crystal  symmetry  system  method  remark  result  observed
SnSi2  I-4m2, #119  (110) biaxial strain, ε∥ = +1.6%, ε⊥ = 0  DFT (PBEsol)  -  lowest optical phonon at the zone centre (negative if imaginary) 63.99 cm⁻¹  -
Cs2BaSnI6  P4/m, #83  -  PET-MAD-S 1.6 (machine-learned potential)  -  volume 51.7 Å³ per atom  -
TaSi5C6  P3m1, #156  -2.4% isotropic strain within the (11-20) plane  GFN1-xTB (tight binding)  -  density of states within about 0.4 eV of the Fermi level 0.217 states/eV per atom; energy relative to the unstrained cell 16.99 meV/atom; mean in-plane stress, positive in tension -9.949 GPa  -
AgCrS2  R3m  -  PET-OMat-S (machine-learned potential)  -  elastic constant C44 19.58 GPa; Poisson's ratio (Hill average) 0.331; longitudinal speed of sound in a polycrystal 4.699 km/s; transverse speed of sound in a polycrystal 2.360 km/s; elastic Debye temperature 297.9 K  -
Au2NiFeF7  Imma, #74  -  DFT (r2SCAN)  -  largest spin moment on one atom 4.250 μB  -
BaSrOSe  P4/mmm  at 2 GPa  hybrid DFT (HSE06)  -  theoretical band gap 2.85 eV  -
alpha-quartz GeO2  P3221  -  PBE0  -  theoretical smallest direct gap 6.106 eV  band gap 6.6 eV (hexagonal, quartz type)
Pb7Bi4Se13  C2/m  -  DFT (LDA)  -  volume 27.6 Å³ per atom  volume 28.43 Å³/atom (100 K, diffraction)
Zn2AsI  R3m, #160  -  vdW-DF-C09  -  mean electron mass 0.10 electron masses  -
HInO2  Pnnm, #58  same cell size and shape as HGaO2  WC  -  theoretical band gap 3.41 eV  HInO2 (Pmn21): optical gap 3.7 eV (at an unstated temperature, by diffuse reflectance, on a powder)
BiFeO3  R3m  -  revTPSS  -  hole mass (harmonic mean over directions) 1.124 m_e; largest spin moment on one atom 3.767 μB  BiFeO3 (R3c): ordered moment 3.8 μB (for Fe, approximate)
Cd2SSe  Pmc21, #26  -  DFT (r2SCAN)  -  theoretical band gap 1.30 eV  -
Ba2OI2  Cmmm  -2% uniaxial strain along [010]  HSE06@PBE  -  theoretical smallest direct gap 3.630 eV  -
Ga5PSb4  R3m  -  PET-OMAD-S (machine-learned potential)  without LO-TO splitting  top optical phonon 335 cm⁻¹  -
ZnAl2O4 spinel  Fd-3m, #227  -1.5% isotropic strain within the (001) plane  rigid-ion Morse (force field)  -  volume 9.2 Å³ per atom  unstrained ZnAl2O4 (Fd-3m): volume 9.44 Å³/atom (diffraction)
NiAgCu  P3m1, #156  -  EAM (force field)  -  shear modulus (Hill average) 29.87 GPa; Young's modulus (Hill average) 82.60 GPa; elastic constant C11 167.2 GPa; elastic constant C12 93.94 GPa; elastic constant C13 86.16 GPa; elastic constant C33 188.6 GPa  -
HfPtSe4  P2/m, #10  -  MACE-MPA-0+D3(BJ) (machine-learned potential)  -  shear modulus (Hill average) 17.60 GPa; Young's modulus (Hill average) 46.37 GPa  -
calcite-type MnCO3  -  +1.5% shear deformation between [0001] and [11-20]  DFT (PBE)  not the ground state  net moment 1.00 μB per atom  -
Hf3TiN4  Pm-3m, #221  uniaxial strain ε = +1.5% along [111]  AM05  -  density of states within about 0.2 eV of the Fermi level 0.384 states/eV per atom  -
NiHg4  Im-3m  at 6 GPa  rev-vdW-DF2  -  theoretical band gap 0.00 eV  -
MgNiFe4O8  R3m, #160  at a pressure of 6 GPa  DFT (PBE)  -  lattice constant a 5.903 Å; lattice constant c 14.37 Å; density 4.988 g/cm³; mean distance to the nearest neighbour 1.930 Å; shortest distance from Ni to its first shell of neighbours 2.020 Å; longest distance from Ni to its first shell of neighbours 2.065 Å  -
Sr2NbRuO6  P4/mbm, #127  -  DFT (PBEsol)  -  energy of formation -2.53 eV per atom  -
GeSi2N4  Cc  +0.5% uniaxial strain along [010]  SevenNet-0+D3(BJ) (machine-learned potential)  -  energy relative to the unstrained cell 0.269 meV/atom; uniaxial stress, positive in tension 1.684 GPa  -
Nb3VO8  Cmmm, #65  uniaxial strain ε = -2% along [010]  DFT (PBEsol)  not the ground state  density of states within about 0.4 eV of the Fermi level 0.491 states/eV per atom; spin polarisation near the Fermi level 27.58 %; energy relative to the unstrained cell 5.002 meV/atom; uniaxial stress, positive in tension -7.328 GPa  -
CsCl-type YZn  -  -  PET-OMat-S (machine-learned potential)  -  energy of formation -0.37 eV per atom  formation enthalpy -89.79 kJ/mol (powder, 298 K, zinc vapour pressure by dew point)
BaMgC2O6  R-3m, #166  R32 phase prior to relaxation  GW (G0W0 from PBE)  -  theoretical smallest direct gap 7.093 eV  -
HfZrO4  Pc, #7  (010) biaxial strain, ε∥ = +1%, ε⊥ = 0  DFT (r2SCAN)  -  lowest optical phonon at the zone centre (negative if imaginary) 107.8 cm⁻¹; mean electronic relative permittivity 4.683; long-wavelength refractive index (mean over directions) 2.164  -
LiNO3  R-3c  -0.5% uniaxial strain along [11-20]  DFT (PBEsol)  -  lattice constant a 4.687 Å; lattice constant c 14.90 Å; density 2.430 g/cm³; mean distance to the nearest neighbour 1.433 Å; shortest distance from Li to its first shell of neighbours 2.123 Å; longest distance from Li to its first shell of neighbours 2.135 Å  unstrained LiNO3 (G0_1 type, R-3c): a = 4.68, c = 15.23 Å; unstrained LiNO3 (R-3c): density 2.38 g/cm³ (given as specific gravity)
Na2HgI4  I-4  -  DFT (PBE)  -  mean electron mass 0.66 electron masses  -
Cs2SnPCl  P-6m2, #187  -  PET-OMat-S (machine-learned potential)  without LO-TO splitting  top optical phonon 212 cm⁻¹  -
Cd8Se2Te3S3  Pm  -  DFT (PBE)  -  mean distance from the Cd site to its 4 nearest neighbours 2.713 Å  -
TiZrGe2  P-6m2, #187  -  DFT (PBEsol)  -  theoretical band gap 0.00 eV  -